{"formula": "Pd2InGa", "sg": "P4/mmm", "case": "(110) surface, 10.9 Å film", "xc": "DFT (PBEsol)", "E_vac − E_F [eV]": 4.6}
{"formula": "Pd₂SeS₃", "sg": "Pc, no. 7", "case": "2D form, 2-layer", "xc": "EV93", "conduction band minimum below the vacuum level [eV]": 4.1}
{"formula": "YbPb", "sg": "P4/mmm, no. 123", "expt.": "a = 3.596, c = 4.443 Å (diffraction)", "xc": "r2SCAN meta-GGA", "lattice parameter a [Å]": 3.560, "length of lattice vector c [Å]": 4.469}
{"formula": "Co₇Pd₃", "sg": "P6̄m2, no. 187", "case": "Fe_Co center (site 3 of 4), with 14.3% iron", "xc": "PBEsol+DMFT", "largest local d moment surviving at long times in the paramagnet [μ_B]": 2.622, "instantaneous d-shell moment (maximum over sites) [μ_B]": 2.805}
{"formula": "SrCaPd₂P₂", "sg": "Pmm2, no. 25", "xc": "MACE-MPA-0 (machine-learned potential)", "compression modulus [GPa]": 74}
{"formula": "In₄NP₃(112̄0) surface", "sg": "P3m1, no. 156", "case": "film 8.0 angstroms in thickness", "xc": "r2SCAN meta-GGA", "conduction band minimum below the vacuum level [eV]": 4.3}
{"formula": "NiCr₂S₄", "sg": "C2/m, no. 12", "expt.": "ordered moment 1.57 μB (for Cr, 1.8 K, powder neutron diffraction)", "xc": "r2SCAN meta-GGA", "largest atomic spin magnetic moment [μ_B]": 2.945}
{"formula": "Mg₃Hf₂ZrNi₃", "sg": "Amm2, no. 38", "xc": "SevenNet-0 (machine-learned potential)", "formation enthalpy [eV per atom]": -0.2}
{"formula": "MnRu3Ga2", "sg": "P2/m", "xc": "AM05", "DOS near E_F (about ±0.4 eV) [states/eV per atom]": 0.735, "spin polarization P close to the Fermi level [%]": 19.81, "largest atomic spin magnetic moment [μ_B]": 2.742}
{"formula": "TiTaNbIr", "sg": "F-43m", "case": "(110) surface, 11.2 Å film", "xc": "r2SCAN meta-GGA", "DOS near E_F (about ±0.2 eV) [states/eV per atom]": 0.864}
{"formula": "CdHgS2", "sg": "P-4m2", "case": "(100) surface, 18.6 Å film", "xc": "HISS", "remark": "doubtful: it includes the strain energy of another functional's geometry", "surface energy [J/m2]": 0.3}
{"formula": "Na2GeHfSe4", "sg": "P2/m", "case": "neutral Hf-on-Na antisite (site 1 of 2), 32-atom cell, from the pure elements", "xc": "PET-OMAD-S (machine-learned potential)", "E_f [eV]": 1.1}
{"formula": "CuCd2GaTeS3", "sg": "Cm", "xc": "PET-OMat-S (machine-learned potential)", "polycrystalline shear wave velocity [km/s]": 2.122, "Θ_D (elastic) [K]": 243.3}
{"formula": "CuSnF₆", "sg": "P1̄, no. 2", "expt.": "volume 13.44 Å³/atom (diffraction)", "xc": "SevenNet-l3i5 (machine-learned potential)", "volume per atom [Å^3/atom]": 14}
{"formula": "Rh2Ni3", "sg": "Immm", "case": "(001) surface, 19.2 Å film", "xc": "r2SCAN meta-GGA", "DOS near E_F (about ±0.2 eV) [states/eV per atom]": 0.941, "spin polarization P close to the Fermi level [%]": -61.05, "largest atomic spin magnetic moment [μ_B]": 1.145}
{"formula": "In₅Ga₃Te₄Se₄", "sg": "Cm, no. 8", "case": "neutral Va_In center (site 5 of 5), 48-atom simulation cell", "xc": "r²SCAN+rVV10", "remark": "doubtful: the moment doesn't fit the electron count, so bands are partly filled on this k-mesh", "total spin magnetic moment of the cell [μ_B]": 0.749, "largest atomic spin magnetic moment [μ_B]": 0.151}
{"formula": "barium platinate", "sg": "C2/m, no. 12", "xc": "HSE06 hybrid DFT", "calculated VBM–CBM gap [eV]": 3.5}
{"formula": "Ca₂HfO₄", "sg": "Pbam, no. 55", "xc": "r2SCAN meta-GGA", "lattice parameter a [Å]": 5.709, "lattice parameter b [Å]": 9.847, "length of lattice vector c [Å]": 3.263}
{"formula": "Ag₂HgO₄", "sg": "I4₁/a, no. 88", "xc": "HSE12", "calculated VBM–CBM gap [eV]": 2.3}
{"formula": "TaAgPt₃", "sg": "Cm, no. 8", "xc": "r2SCAN meta-GGA", "DOS near E_F (about ±0.4 eV) [states/eV per atom]": 0.509, "shear modulus (VRH average) [GPa]": 85.25, "Young's modulus (Voigt–Reuss–Hill average) [GPa]": 227.5, "mixing enthalpy with respect to I4/m TaAg₄ and I4/m TaPt₄ [meV/atom]": -108.4, "VRH Poisson's ratio": 0.334, "longitudinal wave speed c_L in a polycrystal [km/s]": 4.328}
{"formula": "indium antimony telluride", "sg": "P3̄m1, no. 164", "case": "P_Te center, on 1 of 8 sublattice sites", "xc": "DFT-LDA", "DOS near E_F (about ±0.4 eV) [states/eV per atom]": 0.371}
{"formula": "Al₂PAs(100) surface", "sg": "Pmn2₁, no. 31", "case": "film 9.8 angstroms in thickness", "xc": "DFT (PBEsol)", "surface energy [J/m2]": 0.8}
{"formula": "In₄Ga₄P₇As", "sg": "P1, no. 1", "case": "neutral Va_Ga center (site 1 of 4), 32-atom supercell, elemental reference states", "xc": "AM05", "remark": "doubtful: it includes the strain energy of another functional's geometry", "E_f [eV]": 3.6}
{"formula": "Zn₂Al₃(0001) surface", "sg": "P3̄m1, no. 164", "case": "film 11.5 angstroms in thickness", "xc": "DFT (PBEsol)", "DOS near E_F (about ±0.2 eV) [states/eV per atom]": 0.456}